Calculated properties

When SrAgPtSi₂ in I4̄m2 is calculated with SevenNet-l3i5 (machine-learned potential), the bulk elastic modulus is 94 GPa.

We ran PBEsol on Sc4La3GaO12 in P-1 and found that its calculated minimum direct band gap is 3.285 eV.

When PdPt₄Ag₄ in I4/mmm is calculated with SG4, the volume per atom is 15.5 Å3/atom.

We ran r²SCAN on La2SSeH2 in P-3m1 (remark: without LO-TO splitting) and found that its ω_max(Γ) is 1017 cm^-1.

We ran HSE06 on MgCuCd₂Se₄ in I4̄2m and found that its volume per atom is 26.1 Å3/atom.

We ran HSE06 on WSe₄ in P4/mcc and found that its volume per atom is 22.0 Å3/atom.

When ordered Mg₀.₈Zn₀.₂O in I4/m is calculated with r²SCAN, the volume per atom is 9.3 Å3/atom.

We ran HSE06 on LiSrIrH₆ in F4̄3m and found that its calculated band gap is 4.77 eV.

When Y3Ga in Pm-3m is calculated with PBEsol, the density is 5.514 g/cm3, the avg. NN distance r_NN is 3.296 angstrom, the unit-cell edge length a is 4.662 angstrom and the mean Ga-site bond distance (CN = 12) is 3.296 angstrom.

When La₂Rh₄ZnGe₃ in P4̄m2 is calculated with PBEsol, the bulk elastic modulus is 141 GPa.

When Cs₃Ag₂I in P4/mmm is calculated with AM05, the volume per atom is 45.1 Å3/atom.

We ran r2SCANh on Al8P4As3Sb in P3m1 (-0.75% uniaxial strain along [11-20]) and found that its calculated band gap is 1.02 eV.

When B1 hafnium nitride (under biaxial strain of -1% in the (111) plane) is calculated with HSE06, the calculated band gap is 0.00 eV. Experiment gives unstrained HfN (Fm-3m) a band gap of 0 eV (a metal, no gap).

When α-cristobalite GeO2 in P41212 (+1.5% uniaxial strain along [100]) is calculated with PET-OMAD-S (machine-learned potential), the volume per atom is 15.0 Å3/atom. Measurements on unstrained GeO2 (P42/mnm) find a volume of 9.26 Å³/atom (diffraction).

We ran PBEsol on MgZnSn₂As₄ in I4̄ and found that its elastic tensor component C44 is 34.85 GPa, its Hill-averaged Poisson ratio is 0.299, its v_L (polycrystal) is 4.268 km/s, its transverse sound velocity v_t of the polycrystalline aggregate is 2.287 km/s and its θ_D^el is 255.9 K.

We ran PBEsol on Fe₂Al in P3̄m1 and found that its volume per atom is 11.8 Å3/atom.

We ran LDA on Sr₂RuGaN in P4/mmm and found that its calculated band gap is 0.00 eV.

When W₂Pt₃ in I4/mmm is calculated with PET-OMat-S (machine-learned potential) (remark: without LO-TO splitting), the ω_max(Γ) is 180 cm^-1.

When RuP₄ (ruthenium tetraphosphide) in C222₁ is calculated with PBEsol, the directionally averaged hole effective mass (harmonic mean) is 0.353 m₀, the Voigt–Reuss–Hill shear modulus is 111.0 GPa, the isotropic Young's modulus in the Voigt–Reuss–Hill (VRH) scheme is 271.6 GPa, the Hill-averaged Poisson ratio is 0.224 and the v_L (polycrystal) is 7.976 km/s.

We ran r²SCAN on δ-NbNi₃ (under uniaxial strain of +2% in the [010] direction) and found that its volume per atom is 12.1 Å3/atom. As measured, unstrained NbNi3 (Pmmn) has a volume of 12.32 Å³/atom (diffraction).

We ran r²SCAN on RbGaF₃ in P1̄ and found that its ⟨ε_∞⟩ is 2.147 and its static refractive index n(0) averaged over directions is 1.465.

When Hf₃NbCN₂ in I4mm is calculated with r²SCAN, the ΔE_f is -1.27 eV/atom.

We ran PBEsol+DMFT on BaCu₃O₄ in Cmmm (under uniaxial strain of +1.5% in the [001] direction) and found that its largest screened d-shell local moment in the paramagnetic phase is 0.458 μ_B, its max. instantaneous d moment is 0.910 μ_B and its quasiparticle mass renormalization is 3.170.

We ran PBEsol on Al₂Sn₂Se₃S in Fmm2 (under uniaxial strain of -4.5% in the [010] direction) and found that its lowest zone-center optical phonon frequency (negative if imaginary) is 50.70 cm^-1.